First-principles data

crystal  symmetry  experiment  theory  cell volume per atom [A^3/atom]
As1 Fe1 S1 Y1  P4/nmm, No. 129  -  DFT-PBE  19.8
Ge2 Pd1 Pt1  Pmn2_1, No. 31  -  DFT-PBEsol  16.0
Cu1 Se2 Tl1  I-42d, No. 122  volume 24.81 Å³/atom (diffraction)  PET-OMat-S (machine-learned potential)  26.6
SrHfZn4Sb4  P2/m  -  DFT-PBEsol  23.1
GaB5As6  Cm  -  PET-OMat-S (machine-learned potential)  15.4
Nb1 Pd1 S6 Ta1  Cm, No. 8  -  PBE+D3(BJ)  18.6
palladosilicide (palladium silicide)  -  volume 13.94 Å³/atom (diffraction)  DFT-PBEsol  13.9
Si5Ge3  Cm  -  MACE-MPA-0 (machine-learned potential)  22.3
Ag2 As2 S3 Se1 Te2  Cm, No. 8  -  DFT-PBEsol  23.2
Ge1 Mg2 O4 Sn1  Pm, No. 6  -  DFT-PBE  15.6
AuCuSn2  P-3m1  -  PET-OMat-S (machine-learned potential)  21.6
Ca6Ge2SO  C2/m  -  MACE-MPA-0 (machine-learned potential)  24.9
germanium (Ge)  P6_3/mmc, No. 194  Ge (Fd-3m): volume 22.63 Å³/atom (diffraction)  DFT-PBEsol  18.5
hexagonal Gd2O3  P-3m1  Gd2O3 (Ia-3): volume 15.70 Å³/atom (diffraction)  DFT-PBEsol  13.9
Mo2 Nb2 S5 Se1  Pm, No. 6  -  PET-OMat-S (machine-learned potential)  17.8
CoNi2Al3  P-3m1  -  MACE-MPA-0 (machine-learned potential)  11.9